DFT results

Pt2B (space group P63/mmc); r2SCAN meta-GGA; volume 12.8 Å³ per atom
ordered Mo0.5W0.5Ge2 (space group Cmmm), superlattice period 1 + 1; r2SCAN meta-GGA; volume 15.1 Å³ per atom
Sr2CaMgPb2 (space group P21/c), 2 + 2 superlattice; DFT (PBEsol); volume 32.2 Å³ per atom
AgPd2La2 (space group Cmmm); PET-OMat-S (machine-learned potential); volume 25.0 Å³ per atom
Ni2BC (space group C2/m), 2 + 2 superlattice; MS-B86bl; volume 8.1 Å³ per atom
ordered Zr0.5Hf0.5Si (space group Pmn21); DFT (PBEsol); volume 17.0 Å³ per atom
PtSi2 (space group Fm-3m); DFT (PBEsol); volume 16.0 Å³ per atom
AuCuPt2Ba4 (space group R3m), superlattice period 1 + 1; r2SCAN meta-GGA; volume 39.0 Å³ per atom
Zr2C (space group P-3m1); r2SCAN meta-GGA; volume 17.5 Å³ per atom
Y2CuAgO4 (space group P-6m2), 1 + 1 superlattice; HSE06 hybrid DFT; volume 15.9 Å³ per atom
1T-NbSe2; GFN1-xTB (tight binding); volume 17.3 Å³ per atom; vs observed: NbSe2 (P-6m2): volume 22.24 Å³/atom (diffraction)
Mo2BC2 (space group Imm2); PET-MAD-S 1.6 (machine-learned potential); volume 9.2 Å³ per atom